DFT results

compound  symmetry  system  theory  result  measured
intermetallic LaIr₅Pd₂Ga₉  I4mm  -  DFT-r2SCAN  energy of formation -0.55 eV/atom  -
AgHg2AsBr2  P21  -  DFT-r2SCAN  theoretical least direct gap 0.90 eV  -
barium indium telluride BaIn₂Te₄  P1  -  r2SCAN+rVV10  density 5.46 g/cm³; cohesive energy 3.38 eV/atom  -
strontium zinc nitride SrZn₂N₂  P-3m1  -  DFT-r2SCAN  volume 13.4 Å³/atom  -
intermetallic LiIn₃  Pm-3m  -  r2SCAN+rVV10, from the optical spectrum  plasma energy of the free electrons 9.03 eV  -
tetrarooseveltite (BiAsO₄)  -  -  DFT-HSE06  theoretical least direct gap 4.59 eV; density 7.63 g/cm³; energy above competing phases 17 meV/atom  density = 7.64 g/cm³ (tetrarooseveltite, scheelite type, from X-ray cell)
CsLiPb2Te3  R3m  -  DFT-r2SCAN  energy of formation -0.81 eV/atom  -
TiPd3Cd2H  P4/mmm  -  DFT-r2SCAN  energy of formation -0.46 eV/atom  -
calcium platinum boride CaPt₂B  P6₂22  -  DFT-r2SCAN  resistivity at 300 K of a square wire 8 nm wide in r2SCAN 41.7 μΩ cm  -
intermetallic Y₃Ir  Pnma  -  DFT-r2SCAN  spin polarisation of the current, negative for the minority spin 0.0 %; lowest plasma frequency of any direction 1.63 eV; highest plasma frequency of any direction 1.87 eV; resistivity times mean free path 32.8 10⁻¹⁶ Ω m²; resistivity times mean free path, along the best axis 30.2 10⁻¹⁶ Ω m²; resistivity times mean free path, along the worst axis 34.3 10⁻¹⁶ Ω m²  -
SnSeS  P-3m1  -  r2SCAN+rVV10  energy of formation -0.47 eV/atom  -
palladium thallium indium selenide Pd₃TlInSe₂  R-3m  -  DFT-r2SCAN  net moment 0.00 μB/atom  -
beta-InCl  Cmcm  gap: G0W0  the Bethe-Salpeter equation (on r2SCAN's bands)  binding energy of the lowest singlet exciton by the Bethe-Salpeter equation 0.398 eV; separation of the first bright exciton from the lowest singlet 151 meV; total oscillator strength of the first bright exciton 0.29 per nm³; best-polarised oscillator strength of the first bright exciton 0.9 per nm³; height of the lowest singlet exciton above the lowest triplet 314.5 meV  -
NaCaScF6  P3  -  DFT-HSE06  net moment 0.00 μB/atom  -
SrCuSF  Cmme  -  DFT-HSE06  theoretical band gap 2.68 eV  SrCuSF (P4/nmm): band gap = 3.1 eV
wurtzite CdTe  P6₃mc  -  r2SCAN, for one domain at 0 K  size of the longitudinal piezoelectric coefficient d along c 2.0 pC/N  -